| crystal | symmetry | system | functional | remark | ω_max(Γ) [cm-1] | measured |
|---|---|---|---|---|---|---|
| CsBrF6 | R-3m | +1.5% biaxial strain in the (11-20) plane | hybrid DFT (HSE06) | without LO-TO splitting | 591 | unstrained CsBrF6 (R-3): highest zone-centre phonon 562 cm⁻¹ (powder, Raman) |
| CoNi5 | Cmmm | - | DFT (PBEsol) | without LO-TO splitting | 299 | - |
| Ta2Pb | I4/mmm | -1.2% biaxial strain in the (110) plane | DFT (PBEsol) | without LO-TO splitting | 169 | - |
| In2AlGaSe4 | I-42m | on the lattice of In2AlGaTe4 | hybrid DFT (HSE06) | without LO-TO splitting | 346 | - |
| Zr2SSeTe2 | P3m1 | -1% biaxial strain in the (0001) plane | r2SCAN+rVV10 | without LO-TO splitting | 297 | - |
| HfMnIrRh | F-43m | - | DFT (PBEsol) | without LO-TO splitting | 207 | - |
| NaNiO2 | P21/c | +3% shear strain between [100] and [010] | DFT (PBEsol) | without LO-TO splitting | 555 | - |
| MgMn6Se5Te2 | R3m | - | MACE-MPA-0 (machine-learned potential) | not the ground state; without LO-TO splitting | 291 | - |